PET-OMat-S (machine-learned potential) run on NaSr2Fe2N3 in C2/c, -1.5% uniaxial strain along [100] finished: volume = 16.2 Å³/atom
GGA-PBEsol run on Hg2SnS2Te in I4/mmm, at 4.5 GPa finished: volume = 22.5 Å³/atom
GGA-PBEsol run on GeSc2S2Te2 in Pmm2, #25, at p = 0.5 GPa finished: volume = 24.0 Å³/atom
BLYP run on SrAg2SnS4 in I222, #23, uniaxial strain ε = -1.6% along [010] finished: volume = 27.5 Å³/atom
r²SCAN run on Nb8AlCo3Mo4 in Pm-3m, #221 finished: volume = 16.0 Å³/atom
MACE-MPA-0+D3(BJ) (machine-learned potential) run on Ba4Bi2Se in I4/mmm, #139 finished: volume = 46.6 Å³/atom
HSE run on barium platinate in P63/mmc, #194 finished: volume = 15.3 Å³/atom
r2SCAN+SOC run on RhPt8 in I4/mmm finished: volume = 15.1 Å³/atom
r²SCAN run on V3WSi2C6 in P3m1, #156 finished: volume = 11.3 Å³/atom
GGA-PBEsol run on ramsdellite-type titania finished: volume = 11.3 Å³/atom; vs measured: volume = 11.43 Å³/atom (diffraction)
PET-OMAD-S (machine-learned potential) run on Cs2RbTl3I6 in C2/m, #12 finished: volume = 46.4 Å³/atom
HSE run on UPSe in P4/nmm (remark: doubtful) finished: volume = 21.5 Å³/atom; vs measured: volume = 21.30 Å³/atom (diffraction)
r²SCAN run on PtTi in P4/mmm, #123 finished: volume = 15.3 Å³/atom; vs measured: PtTi (Pm-3m): volume = 16.26 Å³/atom (diffraction)
GGA-PBEsol run on Ta4Ni in Fmmm, #69 finished: volume = 16.2 Å³/atom
PET-OMat-S+D3(BJ) (machine-learned potential) run on ZrTi2Pt3Si3 in P3m1 finished: volume = 17.2 Å³/atom
SevenNet-0 (machine-learned potential) run on InB3P3As in Cm, #8, at p = 6 GPa finished: volume = 14.1 Å³/atom
r²SCAN run on Al5NAs2Bi2 in R3m, #160 finished: volume = 23.6 Å³/atom
HSE run on beta-beryllia, +2% (100) biaxial strain finished: volume = 7.3 Å³/atom; vs measured: unstrained BeO (P42/mnm): volume = 6.97 Å³/atom (diffraction)
SevenNet-l3i5+D3(BJ) (machine-learned potential) run on antifluorite magnesium germanide, +2% (111) biaxial strain finished: volume = 21.6 Å³/atom
EAM (force field) run on Ti4Mo3 in Cm, #8, at p = 15 GPa finished: volume = 15.4 Å³/atom
MEAM (force field) run on TiNiAl4 in P-1 finished: volume = 15.3 Å³/atom
MACE-MPA-0+D3(BJ) (machine-learned potential) run on LuScGe2O7 in C2, #5 finished: volume = 13.0 Å³/atom
r²SCAN run on HgZn2SeTe2 in C222, #21 finished: volume = 25.9 Å³/atom
optB88-vdW run on TiPt6Sn in P4/mmm, #123 finished: volume = 16.2 Å³/atom
LDA run on BaYMn4P4 in P4/mmm, #123, at p = 6 GPa (remark: doubtful) finished: volume = 14.8 Å³/atom
r2SCAN+rVV10 run on ReCl6 in P-31m, -1% biaxial strain in the (0001) plane finished: volume = 23.2 Å³/atom
r²SCAN run on SnGa4S7 in Pc, #7, -1% (001) biaxial strain finished: volume = 23.0 Å³/atom; vs measured: unstrained SnGa4S7 (Pc): volume = 22.91 Å³/atom (293 K, diffraction)
GGA-PBEsol run on Sn5Pb4Si3 in P3m1, #156, +3% (11-20) biaxial strain finished: volume = 33.8 Å³/atom
GGA-PBEsol run on LiGe2P3 in Cc, #9 (remark: doubtful: it relaxed to a cell whose proportions differ from the given one's by over 8%) finished: volume = 20.0 Å³/atom
HSE06+D3 run on Ga2TeSe in P-3m1, #164, ordering with P-3m1 symmetry, 17% of pairs unlike finished: volume = 28.0 Å³/atom
vdW-DF2 run on Ca2HfTiO6 in I4/m, +2.4% uniaxial strain along [100] finished: volume = 12.9 Å³/atom
GGA-PBEsol run on TaNb5P6 in Amm2, #38 finished: volume = 15.6 Å³/atom